DFT results

At the SG4 level, Hf₃Sn (Pm3̄n) shows a density of states within about 0.2 eV of the Fermi level of 1.177 states/eV per atom.

According to PET-OMat-S (machine-learned potential), Mn3Co4Sn2 (P-3m1) (remark: without LO-TO splitting) has a highest zone-center phonon frequency of 251 cm-1.

At the r2SCAN meta-GGA level, FeCoSi (P3m1) (+1% biaxial strain in the (11-20) plane) shows a density of states within about 0.2 eV of the Fermi level of 0.242 states/eV per atom, a spin polarisation near the Fermi level of 90.66 % and a largest spin moment on one atom of 2.866 μB.

According to HSE06 hybrid DFT, AgAl₂CuO₄ (P6̄m2) has a calculated smallest direct gap of 3.579 eV.

At the DFT (PBEsol) level, chromium monosilicide (Pm3̄m) shows a density of states within about 0.2 eV of the Fermi level of 1.154 states/eV per atom, a mean Fermi velocity of 3.486 10⁵ m/s, a spin polarisation near the Fermi level of -11.24 % and a largest spin moment on one atom of 0.864 μB.

At the HSE06 hybrid DFT level, AlGa₆N₃Sb₄ (Imm2) (lattice fixed to that of Ga₆AlN₃As₄) shows a calculated band gap of 0.00 eV.

At the MACE-MPA-0 (machine-learned potential) level, Co₅Rh₃ (Pmm2) shows a shear modulus (Hill average) of 97.97 GPa, a Young's modulus (Hill average) of 255.0 GPa, a Poisson's ratio (Hill average) of 0.301, a longitudinal speed of sound in a polycrystal of 5.832 km/s, a transverse speed of sound in a polycrystal of 3.109 km/s and an elastic Debye temperature of 447.3 K.

According to DFT (PBEsol), CaMnSb2 (P4/nmm) (-1.5% biaxial strain in the (001) plane) has a volume of 23.6 Å³/atom.

At the r2SCAN meta-GGA level, Ag₂C₃S₃ (P1̄) shows a density of states within about 0.4 eV of the Fermi level of 0.177 states/eV per atom.

According to DFT (PBEsol), Br₆MgSbTl (P312) has an elastic constant C13 of 12.60 GPa, an elastic constant C33 of 14.33 GPa, an elastic constant C44 of 7.53 GPa, a Poisson's ratio (Hill average) of 0.338, a longitudinal speed of sound in a polycrystal of 2.325 km/s and a transverse speed of sound in a polycrystal of 1.150 km/s.

At the PET-OMAD-S+D3(BJ) (machine-learned potential) level, Hf₃S₅Te (P31m) shows an elastic constant C44 of 19.53 GPa and a Poisson's ratio (Hill average) of 0.204.

At the DFT (PBEsol) level, Cr₂CuSe₄ (Fd3̄m) shows a lattice constant a of 10.22 Å, a density of 6.010 g/cm³, a mean distance to the nearest neighbour of 2.383 Å, a shortest distance from Cr to its first shell of neighbours of 2.483 Å and a longest distance from Cr to its first shell of neighbours of 2.483 Å. As measured, it has a = 10.357 Å (spinel, normal spinel) and a density of 5.818 g/cm³ (spinel, ceramic, X-ray density).

According to HSE12s, AgSbSn (P3m1) ((0001) in-plane biaxial strain of +1%) has a calculated band gap of 0.00 eV.

At the r2SCAN+D3(BJ) level, InSH (Pm) shows a formation energy of -0.49 eV/atom.

According to PET-OMat-S (machine-learned potential), Sc5SbBi4 (Immm) (remark: without LO-TO splitting) has a highest zone-center phonon frequency of 196 cm-1.

At the PBEsol+DMFT level, CoFe₂Pt₃ (Cmmm) shows a calculated band gap of 0.00 eV.

At the GFN1-xTB (tight binding) level, ordered Sn₀.₂Si₀.₈ (I4₁/amd) shows a volume of 23.7 Å³/atom.

At the HSE06 hybrid DFT level, C₄HfMoSi₂ (P3m1) shows a calculated band gap of 0.00 eV.

At the GLLB-SC level, Hg₂RbScTe₄ (I222) (shear strain of +1.5% between the [010] and [100] directions) shows a hole mass (harmonic mean over directions) of 1.329 m_e.

At the PET-OMAD-S (machine-learned potential) level, CGe₁₀SiSn₄ (P1) shows a formation energy of 0.16 eV/atom.

At the rev-vdW-DF2 level, O₈RhSSe (Cm) (at a pressure of 4 GPa) shows a reflectance at 589 nm of 16.82 %, a refractive index at 589 nm of 2.361, an extinction coefficient at 589 nm of 0.240, a refractive index at 193 nm of 1.574 and an extinction coefficient at 193 nm of 0.860.

According to r2SCAN+D3(BJ), 4Hc-tantalum(IV) selenide (shear strain of +6.75% between the [112̄0] and [0001] directions) has a density of states within about 0.4 eV of the Fermi level of 0.638 states/eV per atom, an energy relative to the unstrained cell of 3.067 meV/atom and a shear stress of -0.022 GPa.

At the DFT (PBEsol) level, Co₂Fe₄Ni₃Pt (Amm2) shows a volume of 11.2 Å³/atom.

According to DFT (PBEsol), FeMn₄Ni₄Pt (P4mm) ((001) in-plane biaxial strain of +1.6%) has a calculated band gap of 0.00 eV.

At the HSE06 hybrid DFT level, CGe₂Si₇ (Imm2) (shear strain of +4.5% between the [010] and [100] directions) shows a calculated band gap of 0.39 eV.

According to r2SCAN meta-GGA, HfTi3Se8 (C2/m) (-0.75% biaxial strain in the (001) plane) has a lattice constant a of 11.50 Å, a lattice constant b of 7.212 Å, a lattice constant c of 6.506 Å, a density of 5.869 g/cm³, a mean distance to the nearest neighbour of 2.518 Å and a shortest distance from Se to its first shell of neighbours of 2.509 Å.

According to DFT-LDA, layered hexagonal MgMoN₂ (uniaxial [112̄0] strain of +0.5%) has a hole mass (harmonic mean over directions) of 0.393 m_e, an energy relative to the unstrained cell of 0.347 meV/atom and a uniaxial stress, positive in tension of 2.639 GPa.

At the OFR2 level, Fe₄InTi (F4̄3m) ((111) in-plane biaxial strain of +0.8%) (remark: doubtful) shows a density of states within about 0.2 eV of the Fermi level of 0.625 states/eV per atom, a spin polarisation near the Fermi level of 10.98 % and a largest spin moment on one atom of 1.900 μB.

According to WC, BrCl₂IPtRb₂ (Amm2) (remark: doubtful: it includes the strain energy of another functional's geometry) has a formation energy of -1.27 eV/atom.

At the HSE06 hybrid DFT level, Al₅GaP₅Sb (P3m1) (lattice fixed to that of GaAl₅P₅As) shows a calculated band gap of 0.32 eV.

According to CHGNet 0.3.0 (machine-learned potential), NaCl-type magnesium telluride (uniaxial [001] strain of +0.5%) has a volume of 26.9 Å³/atom. Experiment gives unstrained MgTe (P63mc) a volume of 33.00 Å³/atom (diffraction).

According to r2SCAN meta-GGA, Mo₂NbW₈ (C2/m) (at a pressure of 6 GPa) has a calculated band gap of 0.00 eV.